Calculations on Sn<sub>6</sub>PbSi<sub>3</sub> [No. 8] (ε_[100] = -4.5%, uniaxial) with SevenNet-l3i5 (machine-learned potential) yield a cell volume per atom of 31 Å3/atom. With DFT (PBEsol), we obtain for silver indium telluride [No. 166] a cell volume per atom of 26 Å3/atom. Experimentally, AgInTe2 (I-42d) has a volume of 33.02 Å³/atom (diffraction).